Computed values

[EAM (force field)] W3Pt6CoCu2 (space group Cmmm): G_Hill = 48.01 GPa, VRH Young's modulus = 133.0 GPa, highest phonon frequency at q = 0 for the cell used in the calculation = 206.6 cm^-1, mixing energy relative to WPt2Cu and WPt2Co in the P4/mmm structure = 0.817 meV/atom, Hill-averaged Poisson ratio = 0.385, aggregate compressional wave velocity VP = 3.785 km/s
[PET-OMat-S (machine-learned potential)] Li2YGaTe4 (space group I-4): G_Hill = 7.23 GPa, VRH Young's modulus = 19.67 GPa, elastic modulus C11 = 29.17 GPa, elastic modulus C12 = 18.81 GPa, elastic modulus C13 = 20.64 GPa, elastic modulus C33 = 31.87 GPa
[DFT-PBEsol] monoclinic AsGaIn3Sb3 (space group Pm, #6): G_Hill = 22.80 GPa, VRH Young's modulus = 58.86 GPa, Hill-averaged Poisson ratio = 0.290, hardness (Vickers, empirical estimate) = 3.443 GPa, aggregate compressional wave velocity VP = 3.701 km/s, vt (polycrystal) = 2.011 km/s
[MACE-MPA-0 (machine-learned potential)] tetragonal As4CuTa2 (space group P-4m2, #115): G_Hill = 38.87 GPa, VRH Young's modulus = 106.7 GPa, elastic modulus C11 = 197.0 GPa, elastic modulus C12 = 142.3 GPa, elastic modulus C13 = 112.0 GPa, elastic modulus C33 = 154.7 GPa
[PET-OMat-S (machine-learned potential)] tetragonal CdGa2Hf (space group P4/mmm, #123): G_Hill = 39.95 GPa, VRH Young's modulus = 104.6 GPa, elastic modulus C11 = 135.6 GPa, elastic modulus C12 = 74.88 GPa, elastic modulus C13 = 60.85 GPa, elastic modulus C33 = 160.0 GPa
[r2SCAN+D3(BJ)] rhombohedral Bi2S3Sb2 (space group R-3m, #166): G_Hill = 20.75 GPa, VRH Young's modulus = 52.08 GPa, elastic modulus C11 = 94.39 GPa, elastic modulus C12 = 29.70 GPa, elastic modulus C13 = 25.40 GPa, elastic modulus C33 = 29.16 GPa
[PET-MAD-S 1.6 (machine-learned potential)] CdInGaSe2Te2 (space group C2): G_Hill = 16.05 GPa, VRH Young's modulus = 40.82 GPa, highest phonon frequency at q = 0 for the cell used in the calculation = 233.9 cm^-1, mixing energy relative to CdGa2Se2Te2 and CdIn2Se2Te2 in the C2 structure = -1.672 meV/atom, Hill-averaged Poisson ratio = 0.272, aggregate compressional wave velocity VP = 3.087 km/s
[SevenNet-l3i5 (machine-learned potential)] tetragonal Ge2NiPd2Pt (space group P-4m2, #115): G_Hill = 13.22 GPa, VRH Young's modulus = 38.54 GPa, elastic modulus C11 = 172.9 GPa, elastic modulus C12 = 135.8 GPa, elastic modulus C13 = 128.4 GPa, elastic modulus C33 = 247.7 GPa
[HSE06+D3(BJ)] tetragonal AsLaMn (space group P4/nmm, #129) (remark: doubtful): G_Hill = 50.58 GPa, VRH Young's modulus = 124.8 GPa, elastic modulus C11 = 147.2 GPa, elastic modulus C12 = 64.53 GPa, elastic modulus C13 = 43.25 GPa, elastic modulus C33 = 117.3 GPa
[PET-MAD-S 1.6 (machine-learned potential)] trigonal MgS3TeZn3 (space group P3m1, #156): G_Hill = 26.70 GPa, VRH Young's modulus = 69.99 GPa, elastic modulus C11 = 98.44 GPa, elastic modulus C12 = 46.07 GPa, elastic modulus C13 = 37.15 GPa, elastic modulus C33 = 116.7 GPa
[DFT-PBEsol] triclinic Br5ClGa2Rb2 (space group P1, #1): G_Hill = 3.00 GPa, VRH Young's modulus = 8.01 GPa, highest phonon frequency at q = 0 for the cell used in the calculation = 328.8 cm^-1, mixing energy relative to RbGaCl3 and RbGaBr3 in the C2/m structure = 0.143 meV/atom, Hill-averaged Poisson ratio = 0.333, aggregate compressional wave velocity VP = 1.852 km/s
[DFT-PBEsol] rhombohedral Ba3O8Ta2 (space group R-3m, #166): G_Hill = 25.52 GPa, VRH Young's modulus = 68.79 GPa, elastic modulus C11 = 96.62 GPa, elastic modulus C12 = 43.65 GPa, elastic modulus C13 = 64.37 GPa, elastic modulus C33 = 187.7 GPa
[PET-OMat-S (machine-learned potential)] La4GaPS2 (space group P2/m): G_Hill = 33.32 GPa, VRH Young's modulus = 85.34 GPa, Hill-averaged Poisson ratio = 0.281, aggregate compressional wave velocity VP = 4.477 km/s, vt (polycrystal) = 2.472 km/s, Debye temperature from elastic constants = 271.9 K
[PET-OMat-S (machine-learned potential)] monoclinic Al3CuTi2 (space group Pm, #6): G_Hill = 50.10 GPa, VRH Young's modulus = 129.6 GPa, Hill-averaged Poisson ratio = 0.293, aggregate compressional wave velocity VP = 6.341 km/s, vt (polycrystal) = 3.430 km/s, Debye temperature from elastic constants = 456.0 K
[DFT (LDA)] hexagonal OSr (space group P6_3/mmc, #194), started as P63/mmc: G_Hill = 26.58 GPa, VRH Young's modulus = 72.09 GPa, energy difference ΔE vs. the rock salt (B1) structure = 94.06 meV/atom, Hill-averaged Poisson ratio = 0.356 [experimental value: OSr (Fm-3m): shear modulus = 58.7 GPa, Young's modulus = 146.9 GPa (240 K, Hill average of single-crystal elastic constants); OSr (cubic, Fm-3m): Poisson's ratio = 0.21 (293 K, polycrystal average from single-crystal data)]
[SevenNet-0 (machine-learned potential)] tetragonal AsS4Sc4 (space group I4/m, #87): G_Hill = 34.92 GPa, VRH Young's modulus = 90.46 GPa, elastic modulus C11 = 128.3 GPa, elastic modulus C12 = 39.87 GPa, elastic modulus C13 = 45.24 GPa, elastic modulus C33 = 147.7 GPa
[PET-OMat-S (machine-learned potential)] monoclinic In5N2P2Sb (space group Cm, #8): G_Hill = 29.84 GPa, VRH Young's modulus = 77.93 GPa, highest phonon frequency at q = 0 for the cell used in the calculation = 476.2 cm^-1, Hill-averaged Poisson ratio = 0.306, hardness (Vickers, empirical estimate) = 4.505 GPa, aggregate compressional wave velocity VP = 4.353 km/s
[MACE-MPA-0 (machine-learned potential)] monoclinic CuInMgSTe2 (space group Cm, #8): G_Hill = 17.68 GPa, VRH Young's modulus = 47.04 GPa, highest phonon frequency at q = 0 for the cell used in the calculation = 274.1 cm^-1, mixing energy relative to MgCuInTe3 and MgCuInS3 in the Cm structure = 25.84 meV/atom, Hill-averaged Poisson ratio = 0.331, aggregate compressional wave velocity VP = 3.857 km/s
[PET-MAD-S 1.6 (machine-learned potential)] rhombohedral AsB4P2Sb (space group R3m, #160): G_Hill = 121.7 GPa, VRH Young's modulus = 284.1 GPa, elastic modulus C11 = 315.6 GPa, elastic modulus C12 = 66.53 GPa, elastic modulus C13 = 39.81 GPa, elastic modulus C33 = 357.7 GPa
[PET-OMat-S+D3(BJ) (machine-learned potential)] rhombohedral GeSc2Se4 (space group R-3m, #166): G_Hill = 14.29 GPa, VRH Young's modulus = 37.50 GPa, elastic modulus C11 = 79.70 GPa, elastic modulus C12 = 27.39 GPa, elastic modulus C13 = 12.55 GPa, elastic modulus C33 = 48.46 GPa
[hybrid DFT (HSE06)] cubic CoFeRhSi (space group F-43m, #216) (remark: doubtful: the cell is unstable against strain in DFT): G_Hill = 100.1 GPa, VRH Young's modulus = 259.4 GPa, elastic modulus C11 = 311.9 GPa, elastic modulus C12 = 162.1 GPa, elastic modulus C44 = 121.5 GPa, Hill-averaged Poisson ratio = 0.296
[PET-OMat-S (machine-learned potential)] ScIr2AuB2 (space group Cmmm): G_Hill = 85.74 GPa, VRH Young's modulus = 225.9 GPa, Hill-averaged Poisson ratio = 0.318, aggregate compressional wave velocity VP = 4.958 km/s, vt (polycrystal) = 2.564 km/s, Debye temperature from elastic constants = 356.7 K
[PET-MAD-S 1.6 (machine-learned potential)] monoclinic CdMg4Se6Zn (space group P2/m, #10): G_Hill = 35.40 GPa, VRH Young's modulus = 90.34 GPa, Hill-averaged Poisson ratio = 0.276, aggregate compressional wave velocity VP = 4.779 km/s, vt (polycrystal) = 2.659 km/s, Debye temperature from elastic constants = 321.1 K
[SevenNet-0 (machine-learned potential)] TiVC (space group R-3m): G_Hill = 59.65 GPa, VRH Young's modulus = 158.6 GPa, elastic modulus C11 = 252.5 GPa, elastic modulus C12 = 105.3 GPa, elastic modulus C13 = 106.0 GPa, elastic modulus C33 = 256.8 GPa